Computed values

## tetragonal Ti2HgN2 (titanium mercury nitride) in P4mm
GGA-PBE results
lattice constant a: 3.905 Å
lattice constant c: 5.653 Å
density: 6.247 g/cm³
mean distance to the nearest neighbour: 2.108 Å

## Ag5MnF8 in P-1
PBE+U results
lattice constant a: 6.131 Å
lattice constant b: 6.333 Å
lattice constant c: 7.003 Å

## tetragonal ordered Hf0.5Zr0.5NbO4 in P-4m2, +1.5% biaxial strain in the (001) plane
GGA-PBE results
lattice constant a: 3.640 Å
lattice constant c: 10.25 Å
density: 7.136 g/cm³
mean distance to the nearest neighbour: 2.071 Å
shortest distance from Nb to its first shell of neighbours: 2.058 Å
longest distance from Nb to its first shell of neighbours: 2.061 Å

## orthorhombic VRuO4 (vanadium ruthenium oxide) in Cmmm, -2.4% uniaxial strain along [001]
GGA-PBE results
lattice constant a: 6.621 Å
lattice constant b: 6.724 Å
lattice constant c: 2.732 Å
density: 5.898 g/cm³
mean distance to the nearest neighbour: 1.920 Å
shortest distance from V to its first shell of neighbours: 1.904 Å

## hexagonal ZnGeN2 in P-6m2, at 4 GPa
PBE+D3(BJ) results
lattice constant a: 3.228 Å
lattice constant c: 5.444 Å
density: 5.611 g/cm³
mean distance to the nearest neighbour: 1.864 Å
shortest distance from Zn to its first shell of neighbours: 1.864 Å
longest distance from Zn to its first shell of neighbours: 1.864 Å

## monoclinic PdPtCo2O4 (palladium platinum cobalt oxide) in C2/m, +3% biaxial strain in the (100) plane
GGA-PBEsol results
lattice constant a: 11.72 Å
lattice constant b: 2.897 Å
lattice constant c: 5.010 Å
density: 9.538 g/cm³
mean distance to the nearest neighbour: 1.924 Å
shortest distance from Co to its first shell of neighbours: 1.904 Å

## In3Al2As2Sb3 in Imm2, -1% uniaxial strain along [001]
GGA-PBE results
lattice constant a: 4.450 Å
lattice constant b: 4.471 Å
lattice constant c: 31.12 Å
density: 4.900 g/cm³
mean distance to the nearest neighbour: 2.669 Å
shortest distance from In to its first shell of neighbours: 2.692 Å

## monoclinic ordered Sn0.5Ge2.5N4 in Pm, +1.2% biaxial strain in the (001) plane
GGA-PBEsol results
lattice constant a: 8.198 Å
lattice constant b: 3.174 Å
lattice constant c: 8.173 Å
density: 5.342 g/cm³
mean distance to the nearest neighbour: 1.854 Å
shortest distance from N to its first shell of neighbours: 1.804 Å

## monoclinic ordered Hf0.25Zr0.75N in C2/m, -2% uniaxial strain along [100]
r²SCAN results
lattice constant a: 10.51 Å
lattice constant b: 3.246 Å
lattice constant c: 5.633 Å
density: 8.919 g/cm³
mean distance to the nearest neighbour: 2.249 Å
shortest distance from Zr to its first shell of neighbours: 2.275 Å

## orthorhombic SrCu2O3 (strontium copper oxide) in Cmmm
r²SCAN results
lattice constant a: 3.932 Å
lattice constant b: 11.51 Å
lattice constant c: 3.514 Å
density: 5.484 g/cm³
mean distance to the nearest neighbour: 2.019 Å
shortest distance from Sr to its first shell of neighbours: 2.633 Å
experiment: a = 3.931, b = 11.563, c = 3.493 Å (powder, diffraction, on the paper's own axes)

## trigonal PbSbAsO6 in P-31c, -1.2% biaxial strain in the (0001) plane
GGA-PBEsol results
lattice constant a: 5.077 Å
lattice constant c: 10.95 Å
density: 6.793 g/cm³
mean distance to the nearest neighbour: 1.948 Å
shortest distance from Sb to its first shell of neighbours: 1.993 Å
longest distance from Sb to its first shell of neighbours: 1.993 Å

## hexagonal CdSe, -0.5% uniaxial strain along [0001]
GGA-PBE results
lattice constant a: 4.394 Å
lattice constant c: 7.124 Å
density: 5.335 g/cm³
mean distance to the nearest neighbour: 2.684 Å
shortest distance from Se to its first shell of neighbours: 2.684 Å
longest distance from Se to its first shell of neighbours: 2.687 Å
experiment: unstrained CdSe (P63mc): a = 6.05 Å; unstrained CdSe (cadmoselite, wurtzite type, P63mc): density = 5.66 g/cm³ (X-ray density)